DFT results

Formula & Symmetry & Case & Theory & Remark & Result & expt. \\
\hline
BiGaO3 & R-3c & - & PBE+D3 & - & atomic volume 12.1 Å^3/atom & - \\
Sc2Nb2AuAg & P1 & P1 order & PBE & - & heat of formation -0.11 eV/atom & - \\
TaSi2 & I4/mmm & keeping the ZrSi2 lattice & r2SCAN & - & calculated band gap Eg 0.00 eV & unstrained TaSi2 (P6422): band gap 0 eV (a metal, no gap) \\
In2PN & P-4m2 & - & PET-OMAD-S (machine-learned potential) & - & atomic volume 20.0 Å^3/atom & - \\
Fe5Co4Ni & P4/mmm & keeping the Fe5Co4Pt lattice & PBEsol & - & average nearest-neighbor distance 2.454 angstrom; mean distance between the nickel site and the 12 closest atoms 2.599 angstrom & - \\
Sr2MgPb2O7 & P-421m & - & PBEsol+D3 & doubtful: it includes the strain energy of another functional's geometry & heat of formation -1.85 eV/atom & - \\
tetragonal PbTiO3 & - & - & GW (G0W0@LDA) & - & calculated Eg (direct) 4.405 eV & - \\
ordered Mg0.25Cd0.25Zn0.5O & Amm2 & -0.75% [010] uniaxial strain & PBE & - & atomic volume 14.0 Å^3/atom & - \\
Ca2FeO3Cl & - & sheet, -1% biaxial strain in its plane & PBE & - & magnetic moment per atom 0.59 μB per atom & - \\
SnBr2 & - & 2D slab & PW91 & - & E_vac − E_VBM 6.56 eV & - \\
ordered AlTe0.25Se0.5S0.25 & P3m1 & - & PBE0 & - & calculated Eg (direct) 2.783 eV & - \\
In2Ga3AlAs6 & P3m1 & - & SevenNet-0 (machine-learned potential) & - & atomic volume 25.7 Å^3/atom & - \\
α-LiAlO2 & R-3m & +1.2% biaxial strain in the (0001) plane & PBEsol & - & strain component in the direction normal to (0001) -0.300 % & - \\
ordered PbZr0.5Ti0.5O3 & Pmm2 & -4.5% [010] uniaxial strain & SevenNet-0 (machine-learned potential) & - & atomic volume 14.8 Å^3/atom & - \\
Cr3AgN & P-4m2 & - & PBEsol & - & atomic volume 11.8 Å^3/atom & - \\
MgGeN2 & R3m & pressurized to 5 GPa & GW (G0W0@PBE) & - & calculated Eg (direct) 1.494 eV & MgGeN2 (Pna21): band gap 4.28 eV (film, optical transmittance) \\
δ2-MoN & - & -2.25% equibiaxial strain in (11-20) & CHGNet 0.3.0 (machine-learned potential) & - & atomic volume 10.1 Å^3/atom & unstrained MoN (P63mc): volume 10.01 Å³/atom (diffraction) \\
ordered GeS0.5Te0.5 & R3m & +0.5% equibiaxial strain in (10-10) & PBEsol & - & total energy per atom referenced to zero strain 0.192 meV per atom; mean in-plane stress σ∥ (positive = tensile) 0.415 GPa & - \\
TlGaSSe & R3m & - & AM05 & - & frequency of the lowest Γ-point optical mode (negative values denote imaginary frequencies) 42.20 cm-1 & - \\
cubic BaTiO3 & Pm-3m & +2.4% biaxial strain in the (001) plane & CHGNet 0.3.0 (machine-learned potential) & - & atomic volume 13.5 Å^3/atom & unstrained BaTiO3 (Pm-3m): volume 12.86 Å³/atom (diffraction) \\
SrPbZr2O6 & I-42m & - & PBE0@PBE & - & calculated band gap Eg 5.45 eV & - \\
ordered Hf0.25Zr0.75O2 & I-42m & +2.25% equibiaxial strain in (001) & PBE & doubtful & shortest Hf nearest-neighbour distance 2.106 angstrom; longest Hf bond length in the first coordination shell 2.106 angstrom & - \\
La2O2Se & P-3m1 & - & LDA & doubtful & me* 0.85 m_e & - \\
ordered Ta0.5Nb0.5WCN & Pmm2 & +4.5% equibiaxial strain in (001) & LDA & - & mean density of states in a window of roughly ±0.2 eV centred on EF 0.095 states/eV per atom & - \\
LaTiO2S & P4/mmm & - & LDA & - & mean density of states in a window of roughly ±0.2 eV centred on EF 0.364 states/eV per atom & - \\
In2GaAlO6 & P-6m2 & +3.6% biaxial strain in the (0001) plane, other dimensions held & MACE-MPA-0 (machine-learned potential) & - & total energy per atom referenced to zero strain 33.66 meV per atom; mean in-plane stress σ∥ (positive = tensile) 11.93 GPa & - \\
Li2Sn2C3 & R3m & pressurized to 2 GPa & PBE+D3 & - & calculated band gap Eg 0.00 eV & - \\
InGa2N3 & I-4m2 & -1% equibiaxial strain in (001) & PBEsol & - & atomic volume 12.5 Å^3/atom & - \\
PbGe & F-43m & keeping the SnGe lattice & LDA & - & bulk elastic modulus 65 GPa & - \\
orthorhombic FeS2 & - & +1.5% equibiaxial strain in (001) & PBE & doubtful & harmonic mean of the directional hole effective masses 0.878 m_e & - \\
ZrPt3Si3Ge & Pm & - & PBEsol & - & atomic volume 15.8 Å^3/atom & - \\
TiSi2 & Fm-3m & - & PBEsol & - & density ρ 3.402 g/cm^3; average nearest-neighbor distance 2.545 angstrom; length of lattice vector a 5.878 angstrom; closest interatomic contact involving titanium 2.545 angstrom & TiSi2 (orthorhombic, Fddd): density 4 g/cm³ \\